Simulation summary

ZrSPo (Pnma) by r2SCAN+D3(BJ) → B_0 29 GPa
monoclinic Li7Cu (C2/m) by GGA-PBEsol → B_0 16 GPa
monoclinic IrBi2 (C2/m) by GGA-PBEsol → B_0 52 GPa
ZrScZn4 (P63mc) by r²SCAN → B_0 103 GPa
trigonal GaAl4BAs6 (P3m1) by PET-OMAD-S (machine-learned potential) → B_0 73 GPa
trigonal BaPdBiO6 (P312) by SevenNet-0 (machine-learned potential) → B_0 78 GPa
monoclinic Fe2Pt3Cu2 (C2/m) by MACE-MPA-0 (machine-learned potential) → B_0 188 GPa
tetragonal Sr3ScPt4 (P4/mmm) by SevenNet-0 (machine-learned potential) → B_0 58 GPa
Mo2SnSi (R3m) by PET-OMat-S (machine-learned potential) → B_0 162 GPa
trigonal MoTi2SnS8 (P3m1) by rVV10 → B_0 42 GPa
BaPdLiGa (R3m) by SevenNet-0 (machine-learned potential) → B_0 39 GPa
tetragonal Zr2HgAl (P4/mmm) by SevenNet-l3i5 (machine-learned potential) → B_0 106 GPa
Li2MoF6 (P312) by MACE-MPA-0 (machine-learned potential) → B_0 30 GPa
rhombohedral CBrN (R3m) by HSE06+D3 → B_0 8 GPa
orthorhombic LuCoAl2 (Cmcm) by GGA-PBEsol → B_0 105 GPa
hexagonal Zr2SiC (P63/mmc) by MACE-MPA-0 (machine-learned potential) → B_0 142 GPa
BaAgNaSe2 (Cmme) by SevenNet-l3i5+D3(BJ) (machine-learned potential) → B_0 38 GPa
orthorhombic Ta3SnC (Cmcm) by r²SCAN → B_0 190 GPa
tetragonal Co2NiSn (P4/mmm) by SevenNet-l3i5 (machine-learned potential) → B_0 161 GPa
TaRhCo4 (F-43m) by r²SCAN (remark: doubtful) → B_0 233 GPa
trigonal KTlBiH (P3m1), on the lattice of KInBiH by r²SCAN → B_0 21 GPa
V2CrSi6 (C222) by PET-OMat-S (machine-learned potential) → B_0 182 GPa
orthorhombic Tl2YBiS4 (Imma) by PET-OMAD-S (machine-learned potential) → B_0 55 GPa
orthorhombic HfPb (Cmcm) by r²SCAN → B_0 96 GPa
tetragonal HfNbAg (I4mm) by MACE-MPA-0 (machine-learned potential) → B_0 121 GPa
trigonal K2PdNiH6 (P-3m1) by r²SCAN → B_0 30 GPa
GaN (P42/mnm) by MACE-MPA-0 (machine-learned potential) → B_0 137 GPa; vs experimental value: GaN (P63mc): bulk modulus = 210 GPa (isotropic average of measured elastic constants)
orthorhombic ordered Mg0.75Zn0.25O (Cmmm) by r²SCAN → B_0 173 GPa
rhombohedral Pd6Cu (R-3) by PET-MAD-S 1.6 (machine-learned potential) → B_0 170 GPa
orthorhombic Ti3PbO (Cmcm) by SevenNet-0 (machine-learned potential) (remark: doubtful: it relaxed to a cell whose proportions differ from the given one's by over 8%) → B_0 128 GPa
tetragonal ScHfCoZn (P4mm) by MACE-MPA-0 (machine-learned potential) → B_0 90 GPa
monoclinic Mg2AgGaSeS3 (Cm) by GGA-PBEsol → B_0 61 GPa